Computed values

Task: estimate the PET-OMat-S (machine-learned potential) result for AlSc$_{2}$N$_{3}$ [C2/m, no. 12].
Answer: formation energy -1.65 eV per atom

Task: estimate the DFT-PBE result for MgOsYLu [F$\bar{4}$3m, no. 216].
Answer: formation energy -0.12 eV per atom

Task: estimate the HSE06@PBE result for Mg$_{3}$Se$_{2}$S [Cmc2$_{1}$, no. 36] (biaxial ε$_{∥}$ = +0.5%, (010) plane).
Answer: theoretical band gap 3.80 eV

Task: estimate the DFT-PBE result for rock-salt ScSb [Fm-3m].
Answer: density of states within about 0.2 eV of the Fermi level 0.184 states/eV per atom, mean Fermi velocity 6.501 10⁵ m/s, shear modulus (Hill average) 34.63 GPa, Young's modulus (Hill average) 88.41 GPa, elastic constant C11 150.7 GPa and elastic constant C12 23.57 GPa

Q: What does DFT-PBEsol give for TiTaHf$_{2}$O$_{8}$ [Pmm2, no. 25]?
A: The formation energy is -3.13 eV per atom.

Q: What does DFT-PBEsol give for ZrSc$_{2}$CaO$_{6}$ [P2$_{1}$/c, no. 14]?
A: The hole mass (harmonic mean over directions) is 1.143 m_e.

Task: estimate the WC result for rutile SnO2 [P42/mnm].
Answer: theoretical smallest direct gap 0.874 eV
Experimentally, it has a band gap of 3.5 eV (approximate).

Q: What does HSE06@PBE give for a nanosheet of Sn$_{3}$HfS$_{8}$ (in-plane ε$_{xx}$ = ε$_{yy}$ = +2%)?
A: The theoretical band gap is 1.80 eV.

Task: estimate the DFT-PBEsol result for Mo3Mn3IrPd [Pm] (remark: doubtful: it includes the strain energy of another functional's geometry).
Answer: formation energy 0.01 eV per atom

Q: What does CHGNet 0.3.0 (machine-learned potential) give for Se [P3121] (at 4 GPa)?
A: The volume is 24.6 Å³ per atom.
As measured, Se (P21/c) at ambient pressure has a volume of 29.25 Å³/atom (150 K, diffraction).

Q: What does PBEsol+D3(BJ) give for disilicon dinitride oxide [Cmc2$_{1}$, no. 36] (biaxial ε$_{∥}$ = -0.8%, (001) plane)?
A: The volume is 11.6 Å³ per atom.
In the lab, unstrained Si2N2O (Cmc21) shows a volume of 11.81 Å³/atom (diffraction).

Q: What does PBE+D3 give for Al5GaN6 [P31m] (remark: doubtful: it includes the strain energy of another functional's geometry)?
A: The formation energy is -1.26 eV per atom.

Q: What does AM05 give for RhCuAl2 [P4/mmm] (on the lattice of NiCuAl2)?
A: The theoretical band gap is 0.00 eV.

Task: estimate the DFT-r2SCAN result for ZrPbO$_{2}$Se [P4/mmm, no. 123] (under 10 GPa pressure) (remark: doubtful: the cell may not be fully relaxed).
Answer: hole mass (harmonic mean over directions) 0.171 m_e

Q: What does vdW-DF-cx give for PtLi$_{8}$O$_{6}$ [R$\bar{3}$, no. 148] (under 2.5 GPa pressure)?
A: The electron effective mass is 3.20 electron masses.

Task: estimate the DFT-PBEsol result for PbTaO3 [Pm-3m].
Answer: lowest optical phonon at the zone centre (negative if imaginary) 56.90 cm⁻¹

Q: What does DFT-PBEsol give for Mn6CuAlC2 [P4/mmm]?
A: The volume is 10.7 Å³ per atom.

Q: What does DFT-PBEsol give for NiCo$_{2}$Fe$_{3}$ [P$\bar{3}$m1, no. 164] (biaxial ε$_{∥}$ = +2.25%, (0001) plane) (remark: doubtful)?
A: The energy relative to the unstrained cell is 13.67 meV/atom.

Q: What does DFT-PBE give for a sheet of VSe2?
A: The magnetic moment is 0.33 μB per atom.

Q: What does PET-MAD-S 1.6 (machine-learned potential) give for Nb$_{3}$Zr$_{2}$C$_{2}$N$_{3}$ [I4mm, no. 107] (biaxial ε$_{∥}$ = +1.5%, (100) plane)?
A: The energy relative to the unstrained cell is 6.739 meV/atom and the mean in-plane stress, positive in tension is 6.115 GPa.

Task: estimate the DFT-PBE result for Rh$_{5}$V$_{2}$Ta$_{3}$B$_{5}$ [Pmmn, no. 59].
Answer: lattice constant a 3.320 Å, lattice constant b 17.48 Å and lattice constant c 6.169 Å

Q: What does DFT-PBEsol give for zirconium titanate [Cmmm, no. 65] (ε = +2.25% along [010], all other strain components zero)?
A: The mean distance to the nearest neighbour is 1.993 Å, the shortest distance from Ti to its first shell of neighbours is 1.959 Å and the longest distance from Ti to its first shell of neighbours is 2.009 Å.

Q: What does DFT-PBE give for Al$_{3}$P$_{2}$As [P3m1, no. 156]?
A: The volume is 21.7 Å³ per atom.

Task: estimate the DFT-r2SCAN result for Ni$_{2}$AgNa$_{13}$O$_{9}$ [P3, no. 143].
Answer: largest spin moment on one atom 1.640 μB